Computed values

Co2 Si3 in P$\bar{4}$c2 / HSE / calculated energy band gap: 0.00 eV
C$_{16}$H$_6$N$_4$O$_4$ in P2$_1$ / rVV10 / lowest Γ-point phonon frequency excluding acoustic modes (imaginary reported as negative): 26.79 cm-1
ZrRuSi in Pnma / SOGGA / atomic volume: 15.7 Å^3/atom; vs measured: ZrRuSi (P-62m): volume = 15.78 Å³/atom (diffraction)
MnFeS2 in P-4m2, -1% biaxial strain in the (001) plane / rev-vdW-DF2 (remark: not the ground state; doubtful) / atomic volume: 16.8 Å^3/atom
Cu3Au-type NiPt$_3$ / GGA-PBEsol / K$_0$: 271 GPa
Au1 In1 S1 Te1 in R3m / optB88-vdW (remark: without LO-TO splitting) / top zone-centre optical mode: 199 cm-1
manganese pyrovanadate in C2/c / HSE / net magnetic moment μ: 0.91 μB per atom
C$_2$H$_8$FN$_4$O$_4$P in Cc, P = 1.5 GPa / r2SCAN+D3(BJ) (remark: without LO-TO splitting) / top zone-centre optical mode: 3631 cm-1
Al5P2AsSb2 in I-4m2 / PET-OMAD-S+D3(BJ) (machine-learned potential) / c$_{44}$: 43.69 GPa / ν (Hill average): 0.300 / calculated Vickers hardness (empirical relation): 4.888 GPa / isotropic aggregate V$_P$: 5.573 km/s / polycrystalline shear wave velocity: 2.976 km/s / elastic Debye temperature θ$_D$: 346.0 K
Se1 Te3 W2 in Pm / mBEEF / calculated energy band gap: 0.00 eV
Ta3TiCr2Pt2 in I4mm / GGA-PBEsol / near-Fermi-level density of states (DOS, window half-width ≈ 0.2 eV): 0.740 states/eV per atom / Voigt–Reuss–Hill shear modulus: 61.10 GPa / modulus of elasticity (Hill average): 168.7 GPa / c$_{11}$: 306.7 GPa / c$_{12}$: 185.8 GPa / c$_{13}$: 209.4 GPa
Al2 Ca2 Te5 in P$\bar{3}$m1 / HSE06+D3(BJ) / calculated energy band gap: 1.09 eV
C4H10O in P1 / TM / m$_e$*: 1.84 m0
sodium hydrosulfide in P2$_1$/m / HSE / calculated minimum vertical band gap: 4.346 eV / Voigt–Reuss–Hill shear modulus: 8.68 GPa / modulus of elasticity (Hill average): 22.83 GPa / ν (Hill average): 0.315 / isotropic aggregate V$_P$: 4.233 km/s / polycrystalline shear wave velocity: 2.201 km/s
Ga1 In1 P2 in P3m1, +1.5% (0001) biaxial strain / GLLB-SC / reciprocal of the direction-averaged inverse hole effective mass: 0.234 m0
Al1 Cu1 Ni3 Ti1 in Amm2 / MACE-MPA-0 (machine-learned potential) / atomic volume: 12.2 Å^3/atom
wurtzite mercury sulfide / rev-vdW-DF2 / ΔH$_f$: -0.17 eV per atom; vs measured: HgS (phase not stated): formation enthalpy = -0.302 eV/atom (298 K)
Ag1 B1 Ge1 Se4 in I$\bar{4}$ / SCAN / strong-absorption onset (α = 10 μm⁻¹): 2.016 eV / reflectance R at λ = 589 nm: 35.82 % / RI at 589 nm: 3.840 / extinction coefficient at 589 nm: 0.711 / RI at 193 nm: 1.902 / extinction coefficient at 193 nm: 1.906
N5 Nb1 Zr4 in R$\bar{3}$m / PET-OMat-S (machine-learned potential) / Voigt–Reuss–Hill shear modulus: 125.9 GPa / modulus of elasticity (Hill average): 323.0 GPa / c$_{11}$: 402.4 GPa / c$_{12}$: 153.3 GPa / c$_{13}$: 186.1 GPa / c$_{33}$: 372.8 GPa
La2Te2S in R-3m, -1.5% biaxial strain in the (0001) plane / r2SCAN+D3(BJ) / atomic volume: 34.8 Å^3/atom
Pt1 S4 Sn1 in Imma / HSE / calculated minimum vertical band gap: 1.995 eV
B1 C2 Sc2 W2 in P1, -0.8% (001) biaxial strain / SevenNet-l3i5 (machine-learned potential) / atomic volume: 13.4 Å^3/atom
Nb2 Re2 S7 Te1 in Pm, ε_[010] = +1%, uniaxial / HLE17 (remark: doubtful: the gap is so narrow that the bands may be inverted) / m$_e$*: 4.84 m0
I1 K1 Ni1 O6 in P312, ε_[0001] = -1.2%, uniaxial / RS-DDH / calculated minimum vertical band gap: 3.564 eV / median of the energy distribution of optical transitions: 6.924 eV
Ba2 Cd1 N2 in I4/mmm, ε_[110] = -0.5%, uniaxial / r²SCAN (remark: doubtful) / m$_e$*: 0.78 m0
Ag2 Sr1 Te2 in P$\bar{3}$m1 / LDA (remark: doubtful: it includes the strain energy of another functional's geometry) / ΔH$_f$: -0.66 eV per atom
U2OsC2 in I4/mmm, +1.2% biaxial strain in the (001) plane / r²SCAN (remark: doubtful; without LO-TO splitting) / top zone-centre optical mode: 605 cm-1
Cd3 Mg2 S4 Te1 in R3m / PET-OMat-S (machine-learned potential) / ΔH$_f$: -0.82 eV per atom
Fe7 Pd5 Pt2 in P4/mmm / PET-OMat-S (machine-learned potential) / atomic volume: 13.8 Å^3/atom
Ag2 S1 Se3 Si1 Zn1 in Cm, +1.2% (001) biaxial strain / GGA-PBEsol / E$_{strain}$: 1.737 meV per atom / average in-plane stress (tensile positive): 1.070 GPa
Ba1 Cu2 Mg1 P2 in P$\bar{3}$m1 / OFR2 / near-Fermi-level density of states (DOS, window half-width ≈ 0.2 eV): 0.091 states/eV per atom
C1 V2 in P$\bar{3}$m1, ε_[0001] = -2.4%, uniaxial / GGA-PBEsol / calculated energy band gap: 0.00 eV; vs measured: unstrained VC0.5 (alloy, orthorhombic, Pbcn): band gap = 0 eV (a metal, no gap)